crystal	symmetry	system	theory	remark	result	experiment
Ag2Cr2O7	C2/m	-	hybrid DFT (HSE06)	-	calculated largest spacing between adjacent energy levels near the Fermi level 1.987 eV; calculated HOMO-LUMO gap 1.987 eV	-
NZr4(110) surface	Cmce	5.6 Å thick film	MS-B86bl	-	N(E) within ~0.2 eV of E_F 1.058 states/eV per atom	-
Ir4SrY	F-43m	La substitutional on Sr, sublattice concentration 1/4	hybrid DFT (HSE06)	-	N(E) within ~0.4 eV of E_F 0.562 states/eV per atom	-
monoclinic GaTe	-	Sn substitutional on Te (site 3 of 3), sublattice concentration 1/18	HSE06+D3(BJ)	doubtful: it includes the strain energy of another functional's geometry	ΔE_sub 2.42 eV	-
Sb2Se2Te	R3m	-	hybrid DFT (HSE06)	-	calculated largest spacing between adjacent energy levels near the Fermi level 0.668 eV; calculated HOMO-LUMO gap 0.668 eV	-
AgAlS2	Fdd2	-	sX-LDA	-	calculated electronic band gap 2.88 eV	AgAlS2 (I-42d): band gap 3.13 eV (single crystal, room-temperature gap)
Mo2Nb2S3Se5	Cm	-	TM	-	N(E) within ~0.4 eV of E_F 0.360 states/eV per atom	-
Rb4Cd4O2Se3S	P1	-	MACE-MPA-0 (machine-learned potential)	-	B_0 22 GPa	-
Au2RhY	I-4m2	-	DFT (r2SCAN)	-	formation energy from the elements -0.67 eV atom⁻¹	-
Co2NiW	I4/mmm	-	DFT-PBEsol	-	elastic stiffness constant C33 416.9 GPa; elastic stiffness constant C44 177.2 GPa; Poisson's ratio ν_H in the Hill approximation 0.301; longitudinal wave speed c_L in a polycrystal 6.008 km/s; transverse acoustic velocity v_T in polycrystalline form 3.204 km/s; elastic Debye temperature θ_D 474.6 K	-
Ge5La8Rh	I-4	neutral Rh-on-La antisite defect (9-fold site), 28-atom simulation cell	hybrid DFT (HSE06)	-	N(E) within ~0.4 eV of E_F 0.428 states/eV per atom	-
As4AuBa2Cu3	P-4m2	neutral Au-on-Cu antisite defect (4-fold site), 40-atom simulation cell, with respect to the elemental phases	SevenNet-l3i5 (machine-learned potential)	-	E_f -0.04 eV	-